{"compound": "tetragonal GeZrO4", "space_group": "P4/nbm", "method": "vdW-DF-C09", "remark": "doubtful: it includes the strain energy of another functional's geometry", "formation energy per atom [eV/atom]": -2.8}
{"compound": "β-Si3N4 (0001) surface", "space_group": "P63/m", "system": "5.9 Å slab", "method": "LDA", "conduction band minimum below the vacuum level [eV]": 4.1, "measured": "Si3N4 (amorphous): electron affinity = 2 eV"}
{"compound": "cubic KB3H3", "space_group": "Fm-3m", "method": "PBEsol", "orientationally averaged electronic relative permittivity ε_r,∞": 2.954, "direction-averaged n(0)": 1.719, "n_e − n_o": 0.000}
{"compound": "tetragonal CuSnO2", "space_group": "P4mm", "system": "two-dimensional structure, 3 monolayers", "method": "PBE+D3(BJ)", "remark": "doubtful", "electron work function [eV]": 4.9}
{"compound": "monoclinic ordered Si0.5Sn0.5", "space_group": "Cm", "method": "PET-OMat-S (machine-learned potential)", "atomic volume [Å³/atom]": 28}
{"compound": "tetragonal TiTaAl6", "space_group": "P4/mmm", "system": "Ga(Al) (next to 8 Al and 4 Ta), 1 of 24 replaced", "method": "SevenNet-0 (machine-learned potential)", "substitution energy E_sub [eV]": 0.2}
{"compound": "hexagonal MnZnO2 (11-20) surface", "space_group": "P-6m2", "system": "7.1 Å slab", "method": "WC", "remark": "not the ground state", "electron work function [eV]": 3.2}
{"compound": "monoclinic PbGe9", "space_group": "Cm", "method": "GFN1-xTB (tight binding)", "atomic volume [Å³/atom]": 26}
{"compound": "reidite (ZrSiO4)", "space_group": "I41/a", "system": "Ta substituting for Zr, 1 in 4", "method": "PBE", "lattice constant a [Å]": 4.772, "length of lattice vector c [Å]": 10.48, "average distance from the dopant site to its 8 nearest neighbors [Å]": 2.191, "relative change in volume per atom [%]": -1.276}
{"compound": "tetragonal ordered PbS0.5Se0.5", "space_group": "P4mm", "method": "LAK", "remark": "doubtful: it includes the strain energy of another functional's geometry", "formation energy per atom [eV/atom]": -0.7}
{"compound": "rutile-type SiO2 (110) surface", "system": "5.9 Å slab", "method": "HSE06@PBE", "ionization potential [eV]": 9.5, "measured": "SiO2 (amorphous): ionisation energy = 9.4 eV"}
{"compound": "monoclinic ZnSiO3", "space_group": "C2/m", "system": "neutral Zn(Si), 30-site supercell, all Δμ = 0 relative to the elemental phases", "method": "PBEsol+D3", "remark": "doubtful: it includes the strain energy of another functional's geometry", "formation energy [eV]": 7.6}
{"compound": "AlGaB2N4", "space_group": "Amm2", "method": "PBEsol", "atomic volume [Å³/atom]": 8}
{"compound": "monoclinic InTe (010) surface", "space_group": "C2/m", "system": "6.7 Å slab", "method": "PBEsol", "conduction band minimum below the vacuum level [eV]": 4.7}
{"compound": "trigonal GeSi3C3Sn (11-20) surface", "space_group": "P3m1", "system": "5.0 Å slab", "method": "PET-MAD-S 1.6 (machine-learned potential)", "surface formation energy [J/m^2]": 1.3}
{"compound": "hexagonal SnMoS4", "space_group": "P-6m2", "system": "neutral v(S) (next to 3 Mo), biaxially strained by +2.4% in the (0001) plane, supercell of 24 atoms, pure-element chemical potentials", "method": "LDA", "remark": "doubtful", "formation energy [eV]": 3.5}
{"compound": "rutile IrO2 (100) surface", "system": "9.0 Å slab", "method": "PBE", "electron work function [eV]": 6.3}
{"compound": "rhombohedral ordered AlSe0.5S0.5", "space_group": "R3m", "system": "two-dimensional structure, 4 monolayers", "method": "r²SCAN+D4", "conduction band minimum below the vacuum level [eV]": 4.1}
{"compound": "Cr2In", "space_group": "I4/mmm", "method": "PBEsol", "DOS within ~0.2 eV of E_F [states/eV per atom]": 0.905, "average band velocity magnitude at E_F [10⁵ m/s]": 2.871}
{"compound": "orthorhombic PdNiGe2 (010) surface", "space_group": "Pmc21", "system": "18.0 Å slab", "method": "PBE", "remark": "doubtful: it includes the strain energy of another functional's geometry", "surface formation energy [J/m^2]": 1.4}
{"compound": "TaNi3", "space_group": "Pmmn", "method": "PBEsol", "remark": "doubtful: it includes the strain energy of another functional's geometry", "formation energy per atom [eV/atom]": -0.4}
{"compound": "zabuyelite (Li2CO3)", "system": "(001) facet, 8.7 Å slab", "method": "r2SCAN", "conduction band minimum below the vacuum level [eV]": 0.6}
{"compound": "orthorhombic MnP (100) surface", "space_group": "Pnma", "system": "5.1 Å slab", "method": "PBEsol", "surface formation energy [J/m^2]": 2.9}
{"compound": "InAl4As4Sb", "space_group": "Imm2", "system": "(010) surface, 6.2 Å film", "method": "PBE", "remark": "doubtful: it includes the strain energy of another functional's geometry", "surface formation energy [J/m^2]": 0.7}
{"compound": "monoclinic ZnAl6SiN8", "space_group": "Pm", "system": "neutral Al(i), supercell of 32 atoms", "method": "PBE+D4", "remark": "doubtful", "total spin magnetic moment of the cell [μ_B]": 0.177, "largest local magnetic moment (spin contribution) [μ_B]": 0.104}
{"compound": "vacancy-ordered double perovskite Cs2SnCl6 (110) surface", "space_group": "Fm-3m", "system": "3.7 Å slab", "method": "HSE06@PBE", "calculated bandgap energy [eV]": 4.5, "measured": "bulk Cs2SnCl6 (vacancy-ordered double perovskite, Fm-3m): band gap = 3.9 eV"}
{"compound": "trigonal HfTh3Pd12", "space_group": "P-3m1", "method": "PBEsol", "calculated bandgap energy [eV]": 0.0}
{"compound": "HfSSe", "system": "As substituting for S in a sheet, 1 in 12", "method": "PBE", "lattice constant a [Å]": 3.711, "vertical height h between the lowest and highest atoms [Å]": 3.312, "average distance from the dopant site to its 3 nearest neighbors [Å]": 2.649, "per-atom area change ΔA/A_0 [%]": -0.604}
{"compound": "rhombohedral Sb2Te3", "space_group": "R-3m", "system": "two-dimensional structure, 1L nanosheet", "method": "PBE+D3(BJ)", "ionization potential [eV]": 4.9}
{"compound": "monoclinic Y2AlSi2", "space_group": "C2/m", "system": "Zn(Si), 1 of 14 replaced", "method": "PET-OMat-S (machine-learned potential)", "substitution energy E_sub [eV]": 0.8}
{"compound": "MgWO4", "space_group": "I41/amd", "system": "(110) surface, 9.5 Å film", "method": "RPBE", "calculated bandgap energy [eV]": 4.0, "measured": "MgWO4 (P2/c): optical gap = 4.17 eV (at an unstated temperature, by ultraviolet–visible spectroscopy, on a sample made by solid-state reaction)"}
{"compound": "MgCdSeS", "space_group": "Cm", "method": "r2SCAN", "static ε_r": 8}